{"formula": "Cs₂AgCl₇(010) surface", "sg": "I4/mmm", "case": "film thickness 15.1 Å", "xc": "mBEEF", "valence band maximum below the vacuum level [eV]": 7.33}
{"formula": "WMoS₂Se₂", "case": "free-standing 2D crystal", "xc": "HSE", "remark": "doubtful", "valence band maximum below the vacuum level [eV]": 6.35}
{"formula": "Cu₂SnS₃(100) surface", "sg": "Cmc2₁", "case": "film thickness 11.4 Å", "xc": "GGA-PBEsol", "valence band maximum below the vacuum level [eV]": 4.88, "measured": "Cu2SnS3 (Cc): ionisation energy = 5.18 eV (powder, photoemission yield spectroscopy)"}
{"formula": "Rb₂Co₂NiS₄(110) surface", "sg": "Fmmm", "case": "film thickness 4.9 Å", "xc": "r²SCAN", "valence band maximum below the vacuum level [eV]": 2.80}
{"formula": "Ta₂Se₃(110) surface", "sg": "P2₁/m", "case": "film thickness 11.9 Å", "xc": "r2SCAN+SOC", "valence band maximum below the vacuum level [eV]": 3.53}
{"formula": "MgZn2Se2Te", "sg": "Cm", "case": "(010) surface, 8.3 Å film", "xc": "r²SCAN", "valence band maximum below the vacuum level [eV]": 5.99}
{"formula": "KBaSb(110) surface", "sg": "F-43m", "case": "film thickness 14.4 Å", "xc": "r²SCAN", "valence band maximum below the vacuum level [eV]": 3.10}
{"formula": "Ag₂CdGeSe₃Te(010) surface", "sg": "Cm", "case": "film thickness 8.4 Å", "xc": "GGA-PBEsol", "valence band maximum below the vacuum level [eV]": 5.63}
{"formula": "Ge₄C(110) surface", "sg": "C2/m", "case": "film thickness 14.4 Å", "xc": "HSE", "valence band maximum below the vacuum level [eV]": 4.52}
{"formula": "CsRbH₂Cl₄(100) surface", "sg": "I422", "case": "film thickness 7.2 Å", "xc": "HISS+SOC", "valence band maximum below the vacuum level [eV]": 8.36}
{"formula": "Mg₃S₂Se(010) surface", "sg": "Cc", "case": "film thickness 6.1 Å", "xc": "LDA", "valence band maximum below the vacuum level [eV]": 6.11}
{"formula": "ZnHfN₂(110) surface", "sg": "I-42d", "case": "film thickness 6.6 Å", "xc": "r²SCAN", "valence band maximum below the vacuum level [eV]": 3.97}